Calculated properties

Measurements on Ta (Im-3m) find a volume of 18.01 Å³/atom (diffraction). Ta (Im-3m) was studied in DFT (PBEsol), where its cell volume per atom equals 18 Å^3/atom. PbSiGe2 (P-4m2) was studied in DFT (r2SCAN), where its cell volume per atom equals 26 Å^3/atom. Measurements on Si (Fd-3m) at ambient pressure find a volume of 20.02 Å³/atom (298 K, diffraction). Within DFT (PBEsol), diamond-cubic Si (Fd-3m) (at p = 10 GPa) is found to have a cell volume per atom of 18 Å^3/atom. ScB2Sb3 (P-6m2) was studied in PBE+D3(BJ), where its cell volume per atom equals 23 Å^3/atom. ScGaP2 (R-3m) was studied in PW91, where its cell volume per atom equals 18 Å^3/atom. InGa3Se3S (P3m1) (+0.5% uniaxial strain parallel to [0001]) was studied in PBE+D3(BJ), where its cell volume per atom equals 25 Å^3/atom. InGaPSb (P3m1) (at 1.5 GPa) was studied in PET-MAD-S 1.6 (machine-learned potential), where its cell volume per atom equals 27 Å^3/atom. BiPb (R-3m) was studied in PET-OMAD-S (machine-learned potential), where its cell volume per atom equals 33 Å^3/atom. Within Stillinger-Weber (force field), CdZnSeTe (P3m1) (+0.75% biaxial strain in the (11-20) plane) is found to have a cell volume per atom of 28 Å^3/atom. Within DFT (PBE), ordered InAs0.5Sb0.5 (C222) (-1.5% uniaxial strain parallel to [100]) is found to have a cell volume per atom of 26 Å^3/atom. PbCaVO4 (I4mm) was studied in DFT (PBEsol), where its cell volume per atom equals 13 Å^3/atom. Within MACE-MPA-0 (machine-learned potential), Y4MgZnS8 (F-43m) (+0.75% uniaxial strain along [111]) is found to have a cell volume per atom of 25 Å^3/atom. Within rigid-ion Morse (force field), Mg2Zn5O7 (Cm) (-2.4% equibiaxial strain in (001)) is found to have a cell volume per atom of 12 Å^3/atom. Li2CSe3 (P63/mcm) was studied in DFT (PBEsol), where its cell volume per atom equals 18 Å^3/atom. TiMo2NbS8 (P3m1) (-1% equibiaxial strain in (0001)) was studied in GFN1-xTB (tight binding), where its cell volume per atom equals 17 Å^3/atom. As measured, unstrained BiVO4 (I41/amd) has a volume of 14.63 Å³/atom (diffraction). tetragonal zircon BiVO4 (I41/amd) (+2.4% uniaxial strain along [110]) was studied in SevenNet-0 (machine-learned potential), where its cell volume per atom equals 15 Å^3/atom.